* Ti-Cu compound Ti5Cu (Cmmm): TM (remark: doubtful: it includes the strain energy of another functional's geometry) formation energy per atom 0.05 eV/atom
* Zr-Pd-Al compound ZrPd4Al3 (R-3m), (10-10) surface plane, film 6.3 angstroms in thickness: HSE06 (remark: doubtful: it includes the strain energy of another functional's geometry) surface formation energy 1.63 J/m²
* cesium manganese chloride (Cs2MnCl6) (Fm-3m), (110) surface plane, film 3.6 angstroms in thickness: HSE06 EA 5.02 eV
* YAlGeO5 (Pbam), Bi_Ge defect, 1-in-4 replacement: AM05 (remark: doubtful: it includes the strain energy of another functional's geometry) substitution energy 4.23 eV
* gold indium silicide (Au4InSi) (P-1), (100) surface plane, film 4.5 angstroms in thickness: PBEsol average distance from each atom to its closest neighbor 2.477 angstrom, z_max − z_min of the slab's atomic positions 3.110 angstrom, shortest nearest-neighbor distance 2.383 angstrom
* Ga5PAs4 (I-4m2), (100) surface, 4.0 Å film: r²SCAN EA 3.60 eV
* V-Rh-Pt compound V3Rh2Pt (P4/mmm), (110) surface plane, film 5.7 angstroms in thickness: PBEsol average DOS within approximately ±0.2 eV of the Fermi level 1.223 states/eV per atom
* beta-RbCuC2(110) slab, film 9.5 angstroms in thickness: HSE06 EA 2.06 eV
* NaCl-type americium monophosphide, V_Am× defect, supercell size: 32 atoms: PBEsol average outward displacement of the defect's nearest neighbors 0.094 angstrom, maximum displacement of a host atom from its unrelaxed position 0.094 angstrom
* CaHI (P4/nmm), sheet, 1 layer: r2SCAN+D3(BJ) IP 6.79 eV
* Heusler FeCo2Ge (Fm-3m): LDA average DOS within approximately ±0.4 eV of the Fermi level 1.117 states/eV per atom, spin polarization near the Fermi level -66.38 %, maximum site-projected spin moment 2.903 Bohr magnetons
* Ag-Cu-Al compound Ag2Cu3Al8 (Cmmm), Pt_Ag defect, 1-in-4 replacement: MACE-MPA-0 (machine-learned potential) substitution energy -2.83 eV
* hafnium titanium nitride (Hf2TiN) (Immm), (100) surface plane, film 11.3 angstroms in thickness: HSE06 (remark: doubtful: it includes the strain energy of another functional's geometry) surface formation energy 2.62 J/m²
* SnN2 (Pa-3): WC (remark: doubtful: it includes the strain energy of another functional's geometry) formation energy per atom 0.08 eV/atom
* lithium bismuth antimonide (Li12Bi3Sb) (Imm2): HSE06 computed band gap E_g 0.81 eV
* Ir-In compound Ir3In7 (Im-3m), Ru_Ir defect, 1-in-12 replacement: LDA (remark: doubtful: it includes the strain energy of another functional's geometry) substitution energy 0.73 eV
* GdCuOSe (P4/nmm): HISS total magnetic moment per atom 1.75 μ_B/atom
* Sc-Pt-Ag-Zn compound ScPtAgZn, (110) thin film, roughly 9 Å in thickness, outermost Ag sites occupied by Au: LDA WF 4.33 eV
* tungsten titanium carbide (WTiC2) (P31m), Mn_Ti defect (3-fold site), 1-in-9 replacement: PBEsol average DOS within approximately ±0.4 eV of the Fermi level 0.474 states/eV per atom
* copper arsenide (Cu8As) (I4/mmm), (110) surface plane, film 10.8 angstroms in thickness: r²SCAN average distance from each atom to its closest neighbor 2.498 angstrom, z_max − z_min of the slab's atomic positions 8.951 angstrom, shortest nearest-neighbor distance 2.478 angstrom
* beryllium mercury zinc telluride (Be3HgZn2Te6) (Cm): HSE06 atomic volume 26.5 Å3/atom
* scheelite-type LiBiF4(001) slab, film 8.4 angstroms in thickness: MACE-MPA-0 (machine-learned potential) surface formation energy 0.48 J/m²
* Pt-Ni-Cu compound Pt4NiCu5 (C2/m), (100) surface plane, film 13.0 angstroms in thickness: SevenNet-l3i5 (machine-learned potential) surface formation energy 1.82 J/m²
* YSeF (yttrium selenide fluoride) (P63/mmc), (11-20) surface plane, film 7.9 angstroms in thickness: vdW-DF2 IP 5.88 eV
* Fe2Pt5Ni7 (P4/mmm), Zn substituting for Ni (site 3 of 4), 14.3% Zn: TM average DOS within approximately ±0.4 eV of the Fermi level 0.986 states/eV per atom, spin polarization near the Fermi level -44.95 %, cell spin magnetic moment 11.1 Bohr magnetons, maximum site-projected spin moment 2.863 Bohr magnetons
* Pt-Au-Ag compound Pt2AuAg8 (C2/m), (001) surface plane, film 18.3 angstroms in thickness: optB88-vdW computed band gap E_g 0.00 eV
* Rb2TeCl6 (rubidium hexachlorotellurate(IV)) (I4/m), Sb_Te defect, 1-in-4 replacement: HSE06 computed maximum gap around the Fermi energy 1.582 eV, computed energy gap between occupied and unoccupied states 0.944 eV, cell spin magnetic moment 1 Bohr magnetons, maximum site-projected spin moment 0.261 Bohr magnetons; vs experiment: undoped Rb2TeCl6 (Fm-3m): optical gap 2.38 eV (300 K, diffuse reflectance)
* Hf-Rh-Zn compound Hf2RhZn (P4/mmm), (110) surface plane, film 11.6 angstroms in thickness: SevenNet-0 (machine-learned potential) surface formation energy 1.39 J/m²
* Ir4Ni5 (I4/mmm), (110) surface, 16.5 Å film: PET-OMat-S (machine-learned potential) surface formation energy 2.50 J/m²
* Ti2Ru (I4/mmm): r²SCAN atomic volume 15.2 Å3/atom
* U-Rh-In compound URhIn (P-62m), (10-10) surface plane, film 6.2 angstroms in thickness: PBEsol average distance from each atom to its closest neighbor 2.645 angstrom, z_max − z_min of the slab's atomic positions 4.788 angstrom, shortest nearest-neighbor distance 2.476 angstrom
* cesium rubidium sodium arsenide (Cs3RbNa2As2) (P3m1): PBEsol (remark: without LO-TO splitting) highest optical phonon frequency at Γ 147 cm-1